DFT results

Crystal, Space group, Case, observed, Theory, Remark, Volume [A^3/atom]
La2MnAlO6, P4/mmm, -, -, PBE, -, 12
CdZnO2, P3m1, -, -, r2SCAN, -, 14
CrSBr, Pmmn, +0.8% strain applied along the [001] axis, -, rev-vdW-DF2, -, 22
LaBiFe2O6, R3, -, -, PBE, -, 13
ordered Mg0.5Zn0.5Se, P3m1, +1.5% strain applied along the [0001] axis, -, PBE, -, 25
In2PAs, P3m1, +2% biaxial strain in the (0001) plane, -, PBEsol, -, 27
FePd, Pm-3m, -, -, PBE, not the ground state, 14
Sn3S2Se, P-3m1, -, -, r2SCAN, -, 25
Ni4B3, C2/c, (100)-plane biaxial strain: -2%, unstrained Ni4B3 (C2/c): volume 8.52 Å³/atom (diffraction), CHGNet 0.3.0 (machine-learned potential), -, 8
MnCoPt3Pd3, P-4m2, -2.4% strain applied along the [001] axis, -, PET-OMat-S (machine-learned potential), -, 15
ordered CaZr0.5Hf0.5O3, I4/m, -, -, PBE, -, 13
K3NbO8, I-42m, -, -, PBE, -, 16
MgZnO2, Pmma, -1% biaxial strain in the (100) plane, -, PBE+D3(BJ), -, 11
GeSi3, R3m, at 4 GPa, -, PBE, -, 20
Ru2Ir, P-3m1, -, -, PET-OMat-S (machine-learned potential), -, 14
hexagonal FeSe, P63/mmc, (0001)-plane biaxial strain: -0.75%, unstrained FeSe (P63/mmc): volume 17.06 Å³/atom (diffraction), PBE, -, 16
Ti5CoSb2, I4/mcm, +1.5% biaxial strain in the (100) plane, -, PET-OMAD-S (machine-learned potential), -, 17
Y3C2Br, P-3m1, (0001)-plane biaxial strain: -0.75%, -, PBEsol, -, 19
O3-NaCoO2, R-3m, +2.4% strain applied along the [1-100] axis, -, PET-OMAD-S+D3(BJ) (machine-learned potential), -, 9
HfVTi2O8, Cmm2, -, -, PBEsol, -, 11
SiSSe, P3m1, -, -, LDA, -, 19
TaWSe4, C2/m, (100)-plane biaxial strain: -1.5%, -, PBE+D3(BJ), -, 20
AgNiPdSn, Amm2, -, -, PET-OMat-S (machine-learned potential), -, 16
K3TaO8, I-42m, (001)-plane biaxial strain: +0.75%, -, PET-OMAD-S (machine-learned potential), -, 15